First-principles data

| crystal | symmetry | case | functional | atomic volume [Å³/atom] | experiment |
|---|---|---|---|---|---|
| tetragonal Ge7O32OsZr8 | I-4, tetragonal | - | r2SCAN meta-GGA | 10.6 | - |
| cubic Al2NTa3 | P4132, cubic | - | r2SCAN meta-GGA | 14.3 | - |
| TaV3C2 | Imma | - | r2SCAN+rVV10 | 11.7 | - |
| tetragonal MnPt6Sc | P4/mmm, tetragonal | - | r2SCAN meta-GGA | 15.4 | - |
| LaAuO | P4/nmm | - | r2SCAN meta-GGA | 20.7 | - |
| monoclinic CoFe4O16Rh3Zn4 | C2/m, monoclinic | - | HSE06 hybrid DFT | 10.6 | - |
| tetragonal AlInZr | I41/amd, tetragonal | - | DFT (PBEsol) | 19.5 | - |
| triclinic Ag16Be8CSn8Te32 | P1, triclinic | no spin | r2SCAN+rVV10 | 29.3 | - |
| cubic Co8Ga3Mn4Si | Pm-3m, cubic | - | r2SCAN meta-GGA | 11.3 | - |
| monoclinic MoN6Ti5 | C2/m, monoclinic | - | DFT (PBEsol) | 9.4 | - |
| monoclinic N3Sc2Y | C2/m, monoclinic | - | r2SCAN meta-GGA | 12.5 | - |
| tetragonal BaBe2N2 | I4/mcm, tetragonal | - | r2SCAN meta-GGA | 13.4 | - |
| tetragonal ordered Ta0.375Nb0.625 | P4/mmm, tetragonal | - | r2SCAN meta-GGA | 18.0 | - |
| triclinic Mg8O32P8PrSr3 | P1, triclinic | - | DFT (PBEsol) | 13.7 | - |
| monoclinic CrSe4Te | P2/c, monoclinic | - | r2SCAN+rVV10 | 24.0 | - |
| hexagonal Hf3N4Na | P63/mmc, hexagonal | - | DFT (PBEsol) | 12.2 | - |
| tetragonal CuIn2PSe2 | I-4m2, tetragonal | - | r2SCAN+rVV10 | 24.6 | - |
| orthorhombic BaIn2Te4 | Cccm, orthorhombic | - | r2SCAN+rVV10 | 37.8 | - |
| tetragonal BCu2InSe4 | I-42m, tetragonal | - | r2SCAN meta-GGA | 20.4 | - |
| Sr16InRh7Ta8O48 | I4/m | - | r2SCANh | 12.5 | - |
| orthorhombic Ge2NiRh | Pmc21, orthorhombic | - | r2SCAN meta-GGA | 14.2 | - |
| Ba3V2O8 | R-3m | - | r2SCAN+rVV10 | 15.7 | volume = 15.70 Å³/atom (diffraction) |
| tetragonal O3PbTi | - | - | HSEsol | 12.7 | volume = 12.63 Å³/atom (diffraction) |
| orthorhombic BO6V3 | Pnma, orthorhombic | - | r2SCAN+U | 9.7 | - |